Calculated properties

LDA predicts that MgNb₂Ni₃ (P4/mmm) (in the MgNb₂Ir₃ lattice) has a mean density of states in a window of roughly ±0.2 eV centred on E_F of 1.103 states/eV per atom.
Experimentally, unstrained GaAs (F-43m) has a highest zone-centre phonon of 269.1 cm⁻¹ (polycrystal, 295 K, micro-Raman). SevenNet-l3i5 (machine-learned potential) gives SC16 GaAs (Pa-3) (+3% uniaxial strain along [001]) (remark: without LO-TO splitting) a highest phonon wavenumber at q = 0 (without LO–TO splitting) of 210 cm⁻¹.
r2SCAN gives BaCu2HfSe4 (I222) a cell length a of 6.415 Å, a lattice parameter b of 7.863 Å, a c-axis lattice parameter of 8.623 Å, a mass density of 5.794 g cm⁻³ and a mean nearest-neighbour distance of 2.471 Å.
HSE06 gives Mg₂ZnN₂ (I4/mmm) (under 4 GPa pressure) a calculated smallest direct gap of 1.331 eV.
PET-OMAD-S+D3(BJ) (machine-learned potential) predicts that SiCl₃ (R3̄) (under 4 GPa pressure) (remark: without LO-TO splitting) has a highest phonon wavenumber at q = 0 (without LO–TO splitting) of 644 cm⁻¹.
HSE06 gives AgCuPS₄ (I4̄) a C33 of 46.90 GPa, a C44 of 9.46 GPa, a Poisson's ratio (Voigt–Reuss–Hill average) of 0.380, a speed of sound (longitudinal, polycrystalline) of 3.922 km/s, a transverse elastic wave velocity in the polycrystal of 1.723 km/s and a Debye characteristic temperature from elastic data of 206.5 K.
r2SCAN gives Ba2ScLiO4 (P4/mmm) a lowest q = 0 optical phonon frequency ν_opt (minus sign if imaginary) of 72.42 cm⁻¹, a ⟨ε_∞⟩ of 3.932, a directionally averaged long-wavelength refractive index of 1.983 and a n_e − n_o of -0.114.
r2SCAN predicts that Cs2LiInF6 (P-3m1) (+0.75% shear strain between [11-20] and [0001]) (remark: without LO-TO splitting) has a highest phonon wavenumber at q = 0 (without LO–TO splitting) of 520 cm⁻¹.